Sr₇Mg₂Sb₂Te₆ (P3̄m1) was studied in r²SCAN+rVV10, where its incompressibility equals 38 GPa. Tb₃Cu₃AlSi₂ (Cmc2₁) was studied in r²SCAN, where its mean E_vac for a set of vacancies equals 2.04 eV. Within r²SCAN, the ScRe₃Al₆B₂(202̄1) surface (P6/mmm) is found to have an E_vac − EF of 4.44 eV. Within r²SCAN, Sc₂BrF₅ (P4/mmm) is found to have an electronic part of the relative permittivity at the r²SCAN level of 2.48. Within r²SCAN, SrCu₂Te₂ (Pnma) is found to have an enthalpy of formation of -0.80 eV per atom. ditantalum pentoxide (Ta₂O₅) (C2/c) was studied in r²SCAN, where its incompressibility equals 141 GPa. Within r²SCAN+rVV10, Cu₂MgHfTe₄ (P4̄2m) is found to have a cell volume per atom of 29.3 Å³ per atom. the TiMo₂In₂C₂(0001) surface (P3m1) was studied in the study of adsorption in HSE06+D4 (starting from r²SCAN's structures), where its ΔE_ads of H (HSE06-D4) equals -0.05 eV. the Fe₂MnSi(112) surface (P4₂/mmc) was studied in r²SCAN, where its E_vac − EF equals 4.13 eV. the Mg₂TlSn₂As₅(11̄1) surface (P1) was studied in r²SCAN+rVV10 (remark: may be polar), where its surface energy σ equals 0.76 J/m^2. KNa5As2 (Immm) was studied in r²SCAN+rVV10, where its magnetic moment per atom equals 0.00 μB/atom. silver tantalate (AgTaO₃) (Pnma) was studied in r²SCAN, where its enthalpy of formation equals -2.23 eV per atom. BaMgAl (P4/nmm) was studied in r²SCAN, where its mean E_vac for a set of vacancies equals 1.08 eV. rock-salt scandium monosulphide was studied in r²SCAN, where its cell volume per atom equals 17.7 Å³ per atom. Measurements on ScS (Fm-3m) find a volume of 17.23 Å³/atom (diffraction). ordered CdSn₀.₅Ge₀.₅As₂ (I4̄) was studied in r²SCAN+rVV10, where its cell volume per atom equals 26.4 Å³ per atom. Within r²SCAN, TaSbO₅ (P2₁/c) is found to have a magnetic moment per atom of 0.00 μB/atom. Within r²SCAN, Ca3Y2Si3O12 (Ia-3d) is found to have a theoretical band gap of 4.49 eV. The (100) surface of Li3MgCd2Te3Br3 (Pmn21) was studied in r²SCAN, where its surface energy σ equals 0.21 J/m^2. ordered Ba₀.₇₅Sr₀.₂₅O₂ (C2/m) was studied in r²SCAN+rVV10, where its magnetic moment per atom equals 0.00 μB/atom. Within HSE06, lutetium digermanate (Lu₂Ge₂O₇) (C2/m) is found to have a theoretical band gap of 5.75 eV. Within r²SCAN, the Ca₇Zn₈PdO₁₆(021) surface (Pmn2₁) (remark: may be polar) is found to have a surface energy σ of 1.10 J/m^2. CsAsS (R3̄) was studied in r²SCAN+rVV10, where its enthalpy of formation equals -0.86 eV per atom. Ni₃RhPt₂ (P4/mmm) was studied in r²SCAN, where its magnetic moment per atom equals 0.74 μB/atom. the Cs₂Pt₂In(001) surface (C2/m) (different surface termination) was studied in r²SCAN+rVV10, where its surface energy σ equals 0.15 J/m^2. Dy₆OsO₁₂ (R3̄) was studied in r²SCAN+rVV10, where its crystal density equals 8.90 g/cm3 and its decomposition energy ΔEd (compound minus competing phases) equals -27 meV/atom. Within GGA-PBEsol, ErPt (P6₃/mmc) is found to have a crystal density of 13.58 g/cm3, a decomposition energy ΔEd (compound minus competing phases) of 64 meV/atom and a density of states at the Fermi level of 0.37 per eV per atom. Within r²SCAN, the (010) surface of MoIrPt7 (Fmm2) is found to have an E_vac − EF of 5.41 eV. Within r²SCAN, Bi4O9 (R-3m) is found to have a crystal density of 8.01 g/cm3, a decomposition energy ΔEd (compound minus competing phases) of 140 meV/atom and a cohesive energy Ec of 3.55 eV per atom. The (210) surface of CoNiBe2 (Fm-3m) (no spin) was studied in r²SCAN, where its surface energy σ equals 3.20 J/m^2. Ti₂Pb₂N (P3̄m1) was studied in r²SCAN, where its cell volume per atom equals 19.6 Å³ per atom. Within r²SCAN, the (001) surface of K2MgSn (P21/m) is found to have a surface energy σ of 0.21 J/m^2. the ordered ZrCoGa₁.₅Al₃.₅(001) surface (I4mm) (non-spin-polarized) was studied in r²SCAN, where its surface energy σ equals 1.44 J/m^2.